Simulation summary

B2PN in P-4m2, -1.6% isotropic strain within the (001) plane; PET-OMat-S (machine-learned potential) (remark: without LO-TO splitting); highest-frequency Γ mode without LO–TO splitting 912 cm^-1
WMoS6 in Cmmm; PET-OMAD-S (machine-learned potential) (remark: without LO-TO splitting); highest-frequency Γ mode without LO–TO splitting 499 cm^-1
Al4SbPAs2 in Pm, -3% isotropic strain within the (001) plane; GFN1-xTB (tight binding) (remark: without LO-TO splitting); highest-frequency Γ mode without LO–TO splitting 445 cm^-1
CuPt-type InGaAs2, +1.2% isotropic strain within the (0001) plane; DFT-PBE (remark: without LO-TO splitting); highest-frequency Γ mode without LO–TO splitting 238 cm^-1
Ga2PN in P-4m2; MACE-MPA-0 (machine-learned potential) (remark: without LO-TO splitting); highest-frequency Γ mode without LO–TO splitting 356 cm^-1
CdHgS2 in R3m; PBE+D3(BJ) (remark: without LO-TO splitting); highest-frequency Γ mode without LO–TO splitting 289 cm^-1
wurtzite BeO in P6_3mc, +0.8% isotropic strain within the (10-10) plane; revPBE+D3(BJ) (remark: doubtful; without LO-TO splitting); highest-frequency Γ mode without LO–TO splitting 1036 cm^-1 [experiment: unstrained BeO (bromellite, P63mc): highest zone-centre phonon = 1097 cm⁻¹ (Raman)]
tetragonal PtS, +0.75% isotropic strain within the (001) plane; DFT-PBEsol (remark: without LO-TO splitting); highest-frequency Γ mode without LO–TO splitting 475 cm^-1
ScB2AlN4 in P-42m; SevenNet-l3i5+D3(BJ) (machine-learned potential) (remark: without LO-TO splitting); highest-frequency Γ mode without LO–TO splitting 858 cm^-1
MoS2 (molybdenum sulfide), ultrathin sheet, ε_biax = +1.2% in plane; DFT-PBE (remark: without LO-TO splitting); highest-frequency Γ mode without LO–TO splitting 453 cm^-1
PbCa3O4 (lead calcium oxide) in C2/m; MACE-MPA-0 (machine-learned potential) (remark: without LO-TO splitting); highest-frequency Γ mode without LO–TO splitting 433 cm^-1
Cd5S2SeTe2 in R3m, -2.25% uniaxial strain along [0001]; Stillinger-Weber (force field) (remark: without LO-TO splitting); highest-frequency Γ mode without LO–TO splitting 351 cm^-1
HfN (hafnium nitride) in P6_3/mmc; MACE-MPA-0 (machine-learned potential) (remark: without LO-TO splitting); highest-frequency Γ mode without LO–TO splitting 578 cm^-1
fluorite-type MgF2 in Fm-3m; DFT-PBEsol (remark: without LO-TO splitting); highest-frequency Γ mode without LO–TO splitting 397 cm^-1 [experiment: MgF2 (P42/mnm): highest zone-centre phonon = 515 cm⁻¹ (polarized Raman scattering at room temperature)]
Tm-Cd compound TmCd in Pm-3m, at the lattice parameters of TmZn; PET-OMat-S (machine-learned potential) (remark: without LO-TO splitting); highest-frequency Γ mode without LO–TO splitting 138 cm^-1
Sr2HfZrO6 (strontium hafnium zirconium oxide) in I4/m; SevenNet-0 (machine-learned potential) (remark: without LO-TO splitting); highest-frequency Γ mode without LO–TO splitting 786 cm^-1